Simulation summary

compound & symmetry & case & theory & remark & ΔHf [eV per atom] & experimental value \\
\hline
ZrWTaC3 & P3m1, #156 & - & PET-OMAD-S (machine-learned potential) & - & -0.55 & - \\
stannite-type Ag2ZnGeS4 & - & - & SevenNet-0 (machine-learned potential) & - & -0.37 & Ag2ZnGeS4 (phase not stated): formation enthalpy = -448.9 kJ/mol (298.15 K, from equilibrium with GeS, Ge and ZnS, extrapolated from about 500 K, EMF of galvanic cells) \\
PrVO2S & P4/mmm, #123 & - & GGA-PBE & - & -2.17 & - \\
zinc metasilicate & Cm, #8 & - & r²SCAN & doubtful: it includes the strain energy of another functional's geometry & -2.19 & ZnSiO3 (phase not stated): formation enthalpy = -1232 kJ/mol (298 K) \\
Sc2Fe12GaGe11 & P-6m2, #187 & - & GGA-PBE & - & -0.30 & - \\
Mn2Co4TlGa & R-3m, #166 & - & PET-OMat-S (machine-learned potential) & - & 0.05 & - \\
CuIn & R-3m, #166 & - & GGA-PBE & - & 0.16 & - \\
Mg3SeTe2 & Imm2, #44 & - & GGA-PBEsol & - & -0.94 & - \\
TaNbP2 & C2, #5 & - & GGA-PBEsol & - & -1.07 & - \\
MgSnZn2O4 & Pm & - & MACE-MPA-0 (machine-learned potential) & - & -1.69 & - \\
PbSi4C5 & R3m, #160 & - & PET-MAD-S 1.6 (machine-learned potential) & - & 0.21 & - \\
Be3ZnS2Se2 & R3m, #160 & - & GGA-PBE & doubtful: it includes the strain energy of another functional's geometry & -0.74 & - \\
PbMgS2 & P3m1, #156 & - & GGA-PBE & - & -0.86 & - \\
CsSb4F13 & I-4 & - & GGA-PBEsol & - & -2.41 & - \\
InGa5P6 & Cm & - & r²SCAN & - & -0.48 & - \\
In5Te3S2 & I4/mmm & - & PET-MAD-S 1.6 (machine-learned potential) & - & -0.44 & - \\
AgVS2 & C2/m, #12 & - & GGA-PBE & doubtful: it includes the strain energy of another functional's geometry & -0.66 & - \\
Na2TaNbO6 & Pmm2, #25 & - & SevenNet-l3i5 (machine-learned potential) & - & -2.52 & - \\
PtFe & Pm-3m, #221 & - & GGA-PBE & not the ground state & -0.06 & PtFe (P4/mmm): formation enthalpy = -46 kJ/mol, or -0.2384 eV/atom (high-temperature direct synthesis calorimetry) \\
Mg6S5Se & P3m1, #156 & - & PBEsol+D3 & doubtful: it includes the strain energy of another functional's geometry & -1.45 & - \\
yavapaiite-type BaMoP2O8 & - & - & GGA-PBEsol & - & -2.46 & - \\
SrLa2FeO6 & R-3, #148 & - & DFT-LDA & doubtful: it includes the strain energy of another functional's geometry & -2.95 & - \\
K2TaNbO6 & P4/mmm, #123 & - & r²SCAN & - & -2.85 & - \\
Cu3Co & Cmmm, #65 & - & DFT-LDA & - & 0.12 & - \\
Co4GeSi3 & R3 & - & DFT-LDA & doubtful: it includes the strain energy of another functional's geometry & -0.63 & - \\
CuFeV4O12 & P-1, #2 & - & r²SCAN & doubtful: it includes the strain energy of another functional's geometry & -2.21 & - \\
Mg2Hg3S5 & Imm2 & - & LAK & doubtful: it includes the strain energy of another functional's geometry & -0.69 & - \\
Cd2SeTe & P3m1, #156 & - & r²SCAN & - & -0.64 & - \\
gallium phosphide & R-3m, #166 & - & RPBE & - & -0.28 & GaP (cubic, F-43m): formation enthalpy = -0.529 eV/atom \\
Hf2SSe3 & P-3m1, #164 & P-3m1-ordered, unlike-pair fraction 12% & MACE-MPA-0+D3(BJ) (machine-learned potential) & - & -1.46 & - \\
Li6CSe & P-6m2 & - & PET-OMat-S (machine-learned potential) & - & -0.26 & - \\
beta-copper(II) pyrophosphate & - & - & GGA-PBEsol & - & -1.64 & - \\